compound & space group & system & theory & result & experiment \\
\hline
InAl2NP2 & P3m1 & at 16 GPa & DFT-r2SCAN & volume 16.5 Å³/atom & - \\
InGa3VSb5 & R3m & - & DFT-PBEsol & magnetization M 0.21 μ_B/atom & - \\
copper indium sulfide & Pmn2$_{1}$ & - & rev-vdW-DF2 & formation energy per atom -0.53 eV per atom & CuInS2 (I-42d): formation enthalpy = -0.574 eV per atom (give or take 0.034, from 902 to 1,110 K, by Knudsen-cell mass spectrometry) \\
YZnP & P-6m2 & - & optPBE-vdW & formation energy per atom -0.82 eV per atom & - \\
Co1 Ga1 Pt1 Ti1 & I$\bar{4}$m2 & at 4 GPa & DFT-HSE06 & calculated VBM–CBM gap 0.00 eV & - \\
Mg1 Si2 & R$\bar{3}$m & - & DFT-HSE06 & N(E) within ~0.2 eV of E$_{F}$ 0.225 states/eV per atom; average Fermi velocity 8.391 10⁵ m/s & - \\
Al1 In1 P2 & P3m1 & -1.5% uniaxial strain along [0001] & PET-OMat-S+D3(BJ) (machine-learned potential) & volume 22.6 Å³/atom & - \\
I2 Sr2 Te1 & R$\bar{3}$m & - & AK13 & average ε$_{∞}$ 3.528; long-wavelength index of refraction (isotropic average) 1.878; Δn (n$_{e}$ − n$_{o}$) -0.077 & - \\
K1 Li1 Se1 & P$\bar{6}$m2 & - & WC & bulk elastic modulus 24 GPa & - \\
Fr2 H4 Mg1 & I4/mmm & - & SOGGA & static dielectric constant 9.6 & - \\
Ag1 Au2 Y1 & P4/mmm & on the lattice of YRhAu2 & WC+SOC & N(E) within ~0.2 eV of E$_{F}$ 0.630 states/eV per atom; average Fermi velocity 5.120 10⁵ m/s & - \\
Ag2 Sr1 Zn2 & I4/mmm & - & PET-MAD-S 1.6 (machine-learned potential) & G$_{VRH}$ 16.18 GPa; E$_{VRH}$ 44.00 GPa; elastic constant C$_{11}$ 84.08 GPa; elastic constant C$_{12}$ 24.27 GPa; elastic constant C$_{13}$ 47.87 GPa; elastic constant C$_{33}$ 62.27 GPa & - \\